Calculated properties

Calculations on Fe14MnCo in I4/mmm, no. 139 with MACE-MPA-0 (machine-learned potential) yield a bulk modulus of 183 GPa.
Calculations on LaSc3O6 in Imm2 (-1% biaxial strain in the (010) plane) with DFT (r2SCAN) yield a V/N of 12.5 A^3/atom.
Calculations on Cd6ZnTe7 in R3m with MACE-MPA-0 (machine-learned potential) yield a min. optical phonon freq. at Γ (imag. as negative) of 15.64 cm^-1.
Calculations on La2CuN3 in Immm, no. 71 (-1.2% (100) biaxial strain) with DFT (PBEsol) (remark: doubtful) yield a spin polarisation in the vicinity of the Fermi level of -20.27 %.
With TM, we obtain for BeCdSnO4 in I-4, no. 82 (remark: doubtful) a harmonic average of the effective mass of holes over crystal directions of 2.007 m_e.
Calculations on La2PdPtIn2N2 in P21/m, no. 11 with PET-OMat-S (machine-learned potential) yield a Voigt–Reuss–Hill shear modulus of 21.03 GPa, a Young's modulus (Voigt–Reuss–Hill average) of 57.74 GPa, a Poisson's ratio (Hill) of 0.373, a longitudinal acoustic velocity (polycrystalline average) of 3.461 km s⁻¹, a transverse sound velocity vt of the polycrystalline aggregate of 1.558 km s⁻¹ and a Debye temperature ΘD from the average sound velocity of 192.6 K.
With PBE0, we obtain for M'-type LuTaO4 a threshold energy for strong absorption (10 per micrometer) of 6.954 eV, a 589 nm reflectivity of 11.49 %, a refractive index at 589 nm of 2.025, an extinction coefficient k at 589 nm of 0.000, a refractive index at 193 nm of 2.506 and an extinction coefficient k at 193 nm of 0.000.
With DFT (r2SCAN), we obtain for Zr3PtNiCuAl3 in P-6, no. 174 a lattice constant a of 6.679 angstrom, a unit cell dimension c of 3.888 angstrom, a ρ_calc of 7.430 g/cm3 and an average nearest-neighbor distance of 2.604 angstrom.
With SCAN, we obtain for InOBr in Pmmn, no. 59 (same cell size and shape as TlOBr) a computed band gap of 2.37 eV.
Calculations on W2RuCu in P4/mmm, no. 123 with PET-OMat-S (machine-learned potential) yield a Voigt–Reuss–Hill shear modulus of 100.2 GPa, a Young's modulus (Voigt–Reuss–Hill average) of 263.9 GPa, an elastic constant C11 of 305.8 GPa, an elastic constant C12 of 233.8 GPa, an elastic constant C13 of 184.2 GPa and an elastic constant C33 of 349.5 GPa.
Calculations on ScPt6Zn in P4/mmm, no. 123 with DFT (PBEsol) yield an elastic constant C33 of 331.7 GPa, an elastic constant C44 of 127.3 GPa, a Poisson's ratio (Hill) of 0.314, a longitudinal acoustic velocity (polycrystalline average) of 4.566 km s⁻¹, a transverse sound velocity vt of the polycrystalline aggregate of 2.377 km s⁻¹ and a Debye temperature ΘD from the average sound velocity of 321.3 K.
Calculations on YSb2 in P4/nmm, no. 129 with MACE-MPA-0 (machine-learned potential) yield a V/N of 28.1 A^3/atom.
With HSE06@PBE, we obtain for CsLuCl2Br2 in R3m, no. 160 (at 1.5 gigapascals) a computed band gap of 5.73 eV.
With r²SCAN+rVV10, we obtain for C24H18N6 in P-1, no. 2 a V/N of 9.6 A^3/atom. As measured, it has a volume of 10.20 Å³/atom (298 K, diffraction).
Calculations on Mn7Ge in Fm-3m, no. 225 with PBEsol+DMFT yield a max. long-lived d moment (PM state) of 3.609 Bohr magnetons and a largest instantaneous d-electron local moment of 3.747 Bohr magnetons.
With DFT (r2SCAN), we obtain for In2Bi3Sb in P-6m2, no. 187 (uniaxial strain ε = -4.5% along [0001]) (remark: doubtful: the k-mesh, or the interpolation on it, may be too coarse) a mean strain normal to the load axis of 0.643 %.